Calculated properties

DD-RSH-CAM run on half-Heusler TiPtGe (F-43m), -0.75% uniaxial strain along [110] finished: computed lowest direct band-gap energy E_dir = 2.416 eV
HISS run on orthorhombic Pt2Pd3Ni3 (Pmmm), cell parameters taken from Fe2Pd3Ni3 (remark: doubtful: the cell isn't fully relaxed) finished: computed E_gap = 0.00 eV
DFT (PBEsol) run on tetragonal Mn7CuO8 (P4/mmm) (remark: not the ground state; without LO-TO splitting) finished: maximum zone-center phonon frequency (no LO-TO splitting) = 443 cm^-1
DFT (PBEsol) run on orthorhombic RhSn2 (Fddd) finished: electronic DOS in a window of about ±0.4 eV centered on the Fermi energy = 0.447 states/eV per atom
DFT (PBEsol) run on tetragonal WRhNiAg (P4mm) finished: electronic DOS in a window of about ±0.2 eV centered on the Fermi energy = 1.272 states/eV per atom, mean carrier speed at the Fermi energy = 2.584 10⁵ m/s
MACE-MPA-0 (machine-learned potential) run on monoclinic ordered In0.2Ga0.8Sb (Cm) finished: GH = 23.73 GPa, Hill-averaged Young's modulus = 60.97 GPa, VRH Poisson's ratio = 0.284, calculated Vickers hardness (empirical relation) = 3.584 GPa, longitudinal sound velocity vl (polycrystalline) = 3.830 km s⁻¹, polycrystalline transverse sound velocity = 2.102 km s⁻¹
rVV10 run on monoclinic C4H3OsO4P (Cc) finished: compression modulus = 12 GPa
DFT (PBEsol) run on trigonal Y2Pt4CdGa (P-3m1) finished: computed E_gap = 0.00 eV
DFT (r2SCAN) run on orthorhombic PtAgCuAl (Pmmm), (001) plane strained biaxially by +0.8% finished: electronic DOS in a window of about ±0.2 eV centered on the Fermi energy = 0.342 states/eV per atom, mean carrier speed at the Fermi energy = 7.740 10⁵ m/s, strain energy per atom = 1.261 meV atom⁻¹, average in-plane normal stress (+ tensile, − compressive) = 1.809 GPa
DFT (r2SCAN) run on tetragonal MnBiNO (P4/nmm), at 12 GPa finished: electronic DOS in a window of about ±0.2 eV centered on the Fermi energy = 0.429 states/eV per atom, spin polarisation near the Fermi level = -79.74 %, maximum spin magnetic moment on a single atom = 3.071 μ_B
EAM (force field) run on orthorhombic Ta2Al3 (Cmcm), at 5 GPa (remark: doubtful: it relaxed to a cell whose proportions differ from the given one's by over 8%) finished: volume = 17.3 Å³/atom
DFT (r2SCAN) run on monoclinic LuSbO4 (P2/c) finished: effective mass of electrons = 0.40 m_0
DD-RSH-CAM run on ilmenite-type ZnTiO3, +0.5% strain applied along the [0001] axis finished: computed E_gap = 5.99 eV [experiment: unstrained ZnTiO3 (R-3): band gap 3.1 eV]
DFT (r2SCAN) run on tetragonal Mn2NiIn3 (P4/mmm), (110) plane strained biaxially by +1% finished: computed E_gap = 0.00 eV
DFT (PBEsol) run on tetragonal CrNbCN (P4/mmm), (001) plane strained biaxially by +1.6% finished: electronic DOS in a window of about ±0.4 eV centered on the Fermi energy = 0.377 states/eV per atom, maximum spin magnetic moment on a single atom = 2.410 μ_B, strain energy per atom = 9.085 meV atom⁻¹, average in-plane normal stress (+ tensile, − compressive) = 9.122 GPa
DFT (PBEsol) run on cubic SiO2 (Ia-3d), (111) plane strained biaxially by -1.5% (remark: without LO-TO splitting) finished: maximum zone-center phonon frequency (no LO-TO splitting) = 1206 cm^-1 [experiment: unstrained SiO2 (P42/mnm): highest zone-centre phonon 966.2 cm⁻¹ (Raman)]
DFT (r2SCAN) run on BiPO4 (I41/a) finished: computed E_gap = 4.24 eV [experiment: BiPO4 (phase not stated): optical gap 4.2 eV (Tauc-type extrapolation, hydrothermal powder, UV-Vis diffuse reflectance)]
DFT (r2SCAN) run on tetragonal CaRhAs (P42/mmc) finished: ρ = 4.811 g/cm^3, average nearest-neighbor distance ⟨dNN⟩ = 2.484 Å, cell parameter a = 4.539 Å, lattice parameter c = 7.302 Å, average distance from the As site to its 2 nearest neighbors = 2.269 Å
DFT (PBEsol) run on NbCo2Pt (P4/mmm) (remark: without LO-TO splitting) finished: maximum zone-center phonon frequency (no LO-TO splitting) = 245 cm^-1
r2SCAN+rVV10 run on hexagonal CaAu3Ni2 (P6/mmm) finished: volume = 17.5 Å³/atom
DFT (r2SCAN) run on orthorhombic FeIr3 (Cmcm) finished: electronic DOS in a window of about ±0.4 eV centered on the Fermi energy = 0.882 states/eV per atom, maximum spin magnetic moment on a single atom = 3.157 μ_B
hybrid DFT (HSE06) run on TiMo2Si3C6 (P3m1) (remark: doubtful: it includes the strain energy of another functional's geometry) finished: formation enthalpy = 0.04 eV/atom
PET-MAD-S 1.6 (machine-learned potential) run on Mn5Si3 (P63/mcm), +0.5% biaxial strain in the (0001) plane finished: strain energy per atom = 0.884 meV atom⁻¹, average in-plane normal stress (+ tensile, − compressive) = 2.587 GPa
hybrid DFT (HSE06) run on tetragonal LaMo2Si2C (P4/mmm) finished: computed E_gap = 0.00 eV
TM run on monoclinic Pd2GeS6 (C2/m) finished: effective mass of electrons = 0.76 m_0
BEEF-vdW run on NbIrCuAl (P-43m) finished: volume = 15.3 Å³/atom
SCAN run on tetragonal SrRh2SiGe (P4/nmm) (remark: doubtful: it includes the strain energy of another functional's geometry) finished: formation enthalpy = -0.87 eV/atom
DFT (PBEsol) run on KMgCuSe2 (P2/c), on the lattice of KMgCuS2 finished: effective mass of electrons = 0.57 m_0
rVV10 run on SiMnSe4 (C2/m), +0.5% biaxial strain in the (100) plane finished: maximum first-shell Se–neighbour separation r_max = 2.515 Å, out-of-plane strain normal to (100) = -0.685 %
hybrid DFT (HSE06) run on monoclinic Pb2Hf2ZrO8 (C2/m), at 5 GPa finished: computed lowest direct band-gap energy E_dir = 4.590 eV, median optical transition energy = 8.577 eV
DFT (r2SCAN) run on tetragonal BeCd3S4 (I-42m), +1% strain applied along the [110] axis finished: effective mass of electrons = 0.20 m_0
DFT (r2SCAN) run on Sc2FeAl4Sn2 (I4/mmm) finished: ρ = 4.804 g/cm^3, average nearest-neighbor distance ⟨dNN⟩ = 2.667 Å, cell parameter a = 4.189 Å, lattice parameter c = 19.35 Å, average distance from the Sn site to its 9 nearest neighbors = 2.974 Å